TaNb2Al (P4/mmm) / optB88-vdW / cell volume per atom 17.6 Å³ per atom
ordered Si$_{0.125}$Ge$_{0.875}$ (P-4m2), under an applied pressure of 4 GPa / Tersoff (force field) / cell volume per atom 21.3 Å³ per atom
CaMg$_{3}$Te$_{4}$ (P-43m) / PET-OMat-S (machine-learned potential) / cell volume per atom 37.0 Å³ per atom
Mn$_{3}$Si (Pm-3m) / HISS (remark: doubtful) / cell volume per atom 16.7 Å³ per atom; vs observed: Mn3Si (Fm-3m): volume = 11.71 Å³/atom (diffraction)
ordered Sc$_{0.5}$Al$_{0.5}$N (Pmmn), ε_[100] = -1.5%, uniaxial / PBEsol / cell volume per atom 9.7 Å³ per atom
C$_{3}$PbSi$_{3}$Sn (Pm), (001) plane strained biaxially by -1% / PBEsol / cell volume per atom 15.5 Å³ per atom
Ni$_{2}$Si$_{2}$Ti (Fmmm) / AM05 / cell volume per atom 12.6 Å³ per atom
CaMg$_{6}$Y (P4/mmm) / PBEsol / cell volume per atom 25.6 Å³ per atom